Computed values

formula, space group, method, calculated band gap E_g [eV], experiment
B7 In1 O24 Sb8 Sr24, "P-6m2, no. 187", r2SCANh, 2.68, -
Ag1 In3 Mg6, "P21/m, no. 11", DFT (r2SCAN), 0.00, -
Au7 Ba4 F32 Sc1, "P1, no. 1", DFT (r2SCAN), 2.74, -
wurtzite GaSb, P63mc, hybrid DFT (HSE06), 0.74, "GaSb (P63mc): band gap 0.84 eV (nanostructure, monochromated valence EELS onset)"